First-principles data

## D019 Mg3Y
vdW-DF-cx results
average volume per atom: 25 Å^3/atom

## RbAu3Se2 (P-3m1)
HSE06 hybrid DFT results
average volume per atom: 32 Å^3/atom
experimental value: volume = 28.17 Å³/atom (diffraction)